Computed values

According to B1WC, LiKSO4 (I-4) (on the lattice of LiAgSO4) has a calculated bandgap energy of 7.8 eV.
According to PBEsol0, ZrSe2 (R-3m) has a calculated bandgap energy of 1.5 eV. In experiments on ZrSe2 (1T, P-3m1), the band gap is 1.1 eV.
At the HSE level, Os3Si (Fm-3m, No. 225) shows a volume per atom of 14 Å3/atom.
At the PET-OMat-S (machine-learned potential) level, La2Ru2PbSi (P4mm, No. 99) shows a lowest optical phonon frequency at Γ (imaginary shown as negative) of 72.30 cm^-1.
At the PET-OMat-S (machine-learned potential) level, Fe2Ru2Pt4Ni5 (Cm, No. 8) shows a volume per atom of 13 Å3/atom.
According to r²SCAN, Cr6O (P-31m, No. 162) has a density of 7.235 g/cm3, a ⟨d_NN⟩ of 1.930 Å, a unit-cell parameter a of 4.549 Å, a lattice constant c of 4.201 Å and a mean radius of the first coordination shell around the chromium site of 1.930 Å.
At the vdW-DF-C09 level, KFeO6I (P312) (at 5 GPa) shows a net magnetic moment μ of 0.2 μB/atom.
At the GGA-PBEsol level, VRh3 (Pm-3m, No. 221) (biaxial ε_∥ = +0.8%, (111) plane) shows a volume per atom of 13 Å3/atom. When unstrained VRh3 (Pm-3m) is measured, the volume is 13.66 Å³/atom (diffraction).
At the MACE-MPA-0 (machine-learned potential) level, Mn4N (Pm-3m, No. 221) (uniaxial strain ε = -0.8% along [111]) shows an E_strain of 0.493 meV atom⁻¹ and a stress along the uniaxial loading direction (positive for tension) of -1.896 GPa.
At the GGA-PBEsol level, Fe5SbAs3 (Imm2) (+2.25% shear strain between [001] and [100]) shows a net magnetic moment μ of 0.8 μB/atom.
At the r2SCAN0 level, RbKCu4Cl4I2 (Pm, No. 6) shows a calculated bandgap energy of 4.4 eV.
At the r2SCAN+D3(BJ) level, C2H6Hg2O6Se2 (C2/c, No. 15) (at 6 GPa) shows a calculated direct gap E_g,dir of 2.388 eV.